Benchmark for Eu(ClO4)3 (P63/m)

### Volume
| source | value | notes |
|---|---|---|
| r²SCAN | 13.6 Å³/atom | calculated |
| experiment | 13.31 Å³/atom | diffraction |